{"formula": "NbW3S8", "sg": "No. 187", "xc": "GFN1-xTB (tight binding)", "remark": "without LO-TO splitting", "highest phonon wavenumber at q = 0 (without LO–TO splitting) [cm-1]": 446}
{"formula": "ScLuAl2O6", "sg": "No. 14", "case": "at 3 GPa", "xc": "DFT-r2SCAN", "maximum first-shell Al–neighbour separation r_max [Å]": 1.862, "volumetric change [%]": -1.931}
{"formula": "In3P2As", "sg": "No. 156", "case": "-1.5% biaxial strain in the (0001) plane", "xc": "GW (G0W0 from PBE)", "computed min. direct gap [eV]": 0.629}
{"formula": "WMoO4", "sg": "P-6m2", "xc": "DFT-HSE06", "computed min. direct gap [eV]": 2.086}
{"formula": "TaTiWMo", "sg": "No. 59", "case": "-3% uniaxial strain along [100]", "xc": "DFT-PBEsol", "V/N [Å^3/atom]": 15.8}
{"formula": "zinc-blende GaN", "sg": "No. 216", "xc": "PBEsol+D3(BJ)", "remark": "without LO-TO splitting", "highest phonon wavenumber at q = 0 (without LO–TO splitting) [cm-1]": 555, "observed": "highest zone-centre phonon = 552 cm⁻¹"}
{"formula": "ordered Sc0.625Al0.125In0.25N", "sg": "No. 3", "xc": "DFT-PBEsol", "hole conductivity effective mass (directional harmonic mean) [m_0]": 0.652}
{"formula": "NbCd", "sg": "No. 51", "xc": "DFT-PBE", "DOS within ~0.2 eV of EF [states/eV per atom]": 0.793, "avg. Fermi velocity vF [10⁵ m/s]": 3.754}